DFT results

| compound | space group | case | functional | calculated band gap E_g [eV] | expt. |
|---|---|---|---|---|---|
| HfTiNbSn | - | (110) film, about 12 Å thick | HSE06 | 0.00 | - |
| monoclinic Au2Ga5 (001) | C2/c, monoclinic | 9.8 Å film | HSE06 | 0.00 | - |
| Nb6Si3S3Te2Se | P31m | - | LDA | 0.00 | - |
| orthorhombic Li2RuSnO6 | Pnn2, orthorhombic | - | r2SCAN | 0.00 | - |
| orthorhombic NbRuP | Pnma, orthorhombic | - | PBEsol | 0.00 | - |
| In3Al2Ga2P2As5 | Cm | - | HSE06 | 1.45 | - |
| Pd3PtSi4 | Pm | - | HISS | 0.00 | - |
| tetragonal MgZrSb | P4/nmm, tetragonal | - | HSE06 | 0.00 | - |
| Sc5FeZn4 | P4/mmm | (110) surface, 9.1 Å film | PBEsol | 0.00 | - |
| tetragonal RuRh2Pt (100) | I4/mmm, tetragonal | 9.5 Å film | HSE06 | 0.00 | - |
| trigonal RhCu2Al3 (11-20) | P-3m1, trigonal | 4.2 Å film | HSE06 | 0.00 | - |
| Ag2In3 | C2/m | (100) surface, 4.5 Å film | HSE06 | 0.00 | - |
| trigonal arsenic triselenide | P-3m1, trigonal | isolated sheet, 2 layers | GW (G0W0@r²SCAN) | 1.06 | bulk As2Se3 (P21/c): band gap = 1.99 eV (single crystal, 10 K, electroabsorption) |
| V2WCr3 | Cmmm | - | HSEsol | 0.00 | - |
| HfNb2Mo | P4/mmm | (110) surface, 9.1 Å film | HSE06 | 0.00 | - |
| monoclinic ordered ScSi0.5Ge0.5 | Pm, monoclinic | - | LAK | 0.00 | - |